First-principles data

PbBrF in P4/nmm
functional: HSEsol
isotropic shear modulus: 19.6 GPa
effective isotropic Young modulus Y: 51.4 GPa
ν<sub>iso</sub>: 0.312
elastic tensor component C<sub>11</sub>: 83.2 GPa
elastic tensor component C<sub>12</sub>: 43.5 GPa
elastic tensor component C<sub>13</sub>: 37.1 GPa

rutile SnO2 in P42/mnm, on the r2SCAN structure
functional: QSGW with the vertex
computed band-gap energy: 4.08 eV
measured: band gap 3.6 eV (bulk)

Gd<sub>5</sub>Si<sub>3</sub> in P6<sub>3</sub>/mcm
functional: LAK
spin contribution to the Gd magnetic moment: 7.29 Bohr magnetons

rock-salt YbSe in Fm-3m
functional: vdW-DF2
ΔE<sub>f</sub>: -1.93 eV/atom
measured: formation enthalpy -443.9 kJ/mol (298 K, mean of second and third law, EuSe thermal functions used, Knudsen weight loss)

LuFe2O4 in R-3m
functional: vdW-DF3-opt2
spin contribution to the Fe magnetic moment: 3.32 Bohr magnetons

galenobismutite (PbBi<sub>2</sub>S<sub>4</sub>)
functional: optB86b-vdW
B<sub>0</sub>: 53 GPa
measured: bulk modulus 43.9 GPa (galenobismutite, single crystal, single-crystal X-ray diffraction)

RbFeMo<sub>2</sub>O<sub>8</sub> in P-3m1
functional: HSE06
ΔE<sub>f</sub>: -1.99 eV/atom

Cs<sub>2</sub>Sb in Pnma
functional: RPBE
remark: it relaxed far from the starting structure
volume: 55.8 Å³ per atom
measured: volume 46.27 Å³/atom (diffraction)